Simulation summary

Within PBE, LaLuAl2O6 (P4/mmm) is found to have a formation energy of -3.19 eV per atom.
Within MACE-MPA-0 (machine-learned potential), YBiAl$_2$O$_6$ (P$\bar{3}$m1, No. 164) is found to have a bulk modulus of 166 GPa.
SnGeSi2O8 (Cmmm) was studied in r2SCAN, where its hole mass (harmonic mean over directions) equals 1.353 m_e, its shear modulus (Hill average) equals 158.6 GPa and its Young's modulus (Hill average) equals 397.4 GPa.
MgSiP2 (P3m1) was studied in PET-OMat-S (machine-learned potential), where its lowest optical phonon at the zone centre (negative if imaginary) equals 91.34 cm⁻¹.
Within GFN1-xTB (tight binding), ordered Ge$_{0.5}$Si$_{2.5}$N$_4$ (Pm, No. 6) ((001) biaxial strain, ε = -3.6%) is found to have a hole mass (harmonic mean over directions) of 2.211 m_e, an energy relative to the unstrained cell of 31.22 meV/atom and a mean in-plane stress, positive in tension of -12.35 GPa.
Sc$_2$Ge$_2$Te$_5$ (P$\bar{3}$m1, No. 164) (+3% [1$\bar{1}$00] uniaxial strain, lateral dimensions fixed) was studied in rev-vdW-DF2, where its mean distance to the nearest neighbour equals 2.929 Å, its shortest distance from Te to its first shell of neighbours equals 2.852 Å and its longest distance from Te to its first shell of neighbours equals 3.127 Å.
ordered W$_{0.5}$Mo$_{0.5}$Se$_2$ (P$\bar{6}$m2, No. 187) was studied in r²SCAN+rVV10, where its computed band gap equals 1.03 eV. As measured, W0.5Mo0.5Se2 (monolayer, P63/mmc) has an optical gap of 1.65 eV (monolayer, 12 K, photoluminescence).
Within optB88-vdW, VPtS$_2$Se$_2$ (C2/m, No. 12) is found to have a net magnetic moment of 0.20 μB per atom.